Simulation summary

1. SrSnHgO2Br2 (Cm): MACE-MPA-0 (machine-learned potential) Voigt–Reuss–Hill shear modulus 13.48 GPa, Young's modulus E in the Hill approximation 35.28 GPa, Poisson's ratio (Voigt–Reuss–Hill average) 0.309, aggregate compressional wave velocity V_P 2.867 km s⁻¹, S-wave velocity of the polycrystalline material 1.507 km s⁻¹, Debye temperature derived from elastic moduli 174.1 K
2. Hg₃Cd₄S₆Se (R3m, No. 160): PET-MAD-S 1.6+D3(BJ) (machine-learned potential) Voigt–Reuss–Hill shear modulus 12.61 GPa, Young's modulus E in the Hill approximation 35.30 GPa, c11 81.18 GPa, c12 50.88 GPa, c13 44.38 GPa, c33 86.11 GPa
3. Se (Cmcm): DFT-LDA computed minimum direct energy gap 0.731 eV; vs experiment: Se (P3221): smallest direct gap 1.95 eV (at an unstated temperature)
4. PbPdF₆ (R3̄, No. 148), +1% biaxial strain in the (0001) plane: PET-MAD-S 1.6+D3(BJ) (machine-learned potential) energy relative to the unstrained structure 0.386 meV atom⁻¹, ⟨σ_∥⟩ (tension positive) 0.392 GPa
5. AuRu₂Y₃ (P4/mmm, No. 123): DFT (r2SCAN) mean atomic volume 21 Å3/atom
6. SeF₄ (selenium tetrafluoride) (P2₁, No. 4): r2SCAN+D3(BJ) (remark: doubtful: it relaxed to a cell whose proportions differ from the given one's by over 8%; without LO-TO splitting) highest-frequency Γ mode without LO–TO splitting 722 1/cm
7. ZnNb2B6 (P6/mmm): HSEsol mean atomic volume 9 Å3/atom
8. NbTa₅CN₂ (P3m1, No. 156): DFT (r2SCAN) a-axis lattice constant 3.102 Å, lattice parameter c 14.64 Å, ρ_calc 14.12 g/cm^3, average nearest-neighbour interatomic distance 2.176 Å
9. ZnSbAs2 (Cm): PET-OMAD-S (machine-learned potential) (remark: without LO-TO splitting) highest-frequency Γ mode without LO–TO splitting 209 1/cm
10. Cd₂Ag₂Ba₂S₅ (C2/m, No. 12): r2SCAN+D4 formation energy per atom -1.3 eV per atom
11. Co₂Si (dicobalt silicide) (P6̄2m, No. 189): hybrid DFT (HSE06) (remark: without LO-TO splitting) highest-frequency Γ mode without LO–TO splitting 521 1/cm
12. NiNb₅ (Cmmm, No. 65): DFT (r2SCAN) a-axis lattice constant 4.571 Å, lattice constant b 13.32 Å, lattice parameter c 3.304 Å, ρ_calc 8.640 g/cm^3, average nearest-neighbour interatomic distance 2.723 Å, shortest center-to-vertex distance in the Ni coordination polyhedron 2.721 Å
13. TiHfNS (P3̄m1, No. 164): MACE-MPA-0 (machine-learned potential) bulk modulus K 165 GPa
14. Ni6InSn (P-6m2): DFT-LDA mean atomic volume 12 Å3/atom
15. Mn₃MgSTe₃ (Amm2, No. 38): LAK (remark: not the ground state) net magnetic moment μ 1.9 Bohr magnetons per atom
16. Al₃PAsSb (Cm, No. 8): r2SCAN+rVV10 computed band gap 1.1 eV
17. Ga₅InTe₃Se₃ (Cm, No. 8), +2% uniaxial strain along [010], other dimensions held: HSE06+D3(BJ) computed minimum direct energy gap 1.485 eV, energy relative to the unstrained structure 2.929 meV atom⁻¹, uniaxial stress (+ tensile, − compressive) 1.715 GPa
18. InCoMn₂ (F4̄3m, No. 216): AM05 (remark: not the ground state) net magnetic moment μ 1.9 Bohr magnetons per atom; vs experiment: saturation moment per atom 0.475 μB (polycrystal, 5 K, SQUID)
19. PdRuLa₂ (P4/mmm, No. 123): mBEEF computed band gap 0.0 eV
20. Ga₄HgZnAg₂Y₂ (C222, No. 21): DFT (PBEsol) ρ_calc 8.188 g/cm^3, average nearest-neighbour interatomic distance 2.615 Å, a-axis lattice constant 5.939 Å, lattice constant b 10.85 Å, lattice parameter c 5.906 Å, average distance from the Y site to its 16 nearest neighbors 3.309 Å
21. ScYSe₂ (R3̄m, No. 166): HISS computed band gap 0.0 eV
22. GaNbO₄ (gallium niobate) (F4̄3m, No. 216): DSH computed minimum direct energy gap 9.236 eV
23. O3-NaCoO2 (R-3m), -2% biaxial strain in the (0001) plane: AM05+U mean atomic volume 9 Å3/atom
24. In₃Sc₂N₅ (Imm2, No. 44): MACE-MPA-0 (machine-learned potential) formation energy per atom -0.6 eV per atom
25. AuNaS₃ (C2/c, No. 15): DFT (r2SCAN) (remark: without LO-TO splitting) highest-frequency Γ mode without LO–TO splitting 434 1/cm
26. ZnAgHf (P4/nmm, No. 129): vdW-DF-cx mean atomic volume 17 Å3/atom
27. TlCu2InCl6 (R-3): WC computed band gap 1.2 eV
28. HgMg₄STe₄ (R3m, No. 160): HSE12 mean atomic volume 32 Å3/atom
29. In₂Ti₆N (P4/mmm, No. 123): DFT (PBEsol) (remark: without LO-TO splitting) highest-frequency Γ mode without LO–TO splitting 601 1/cm
30. Sr4ZnTl (P4/mmm): DFT (PBEsol) mean atomic volume 37 Å3/atom
31. AgBC₄N₄ (silver tetracyanoborate) (P4̄3m, No. 215): hybrid DFT (HSE06) computed band gap 6.1 eV
32. GaAu₂Y₂ (Cmmm, No. 65): DFT (r2SCAN) min. optical phonon freq. at Γ (imag. as negative) 61.47 1/cm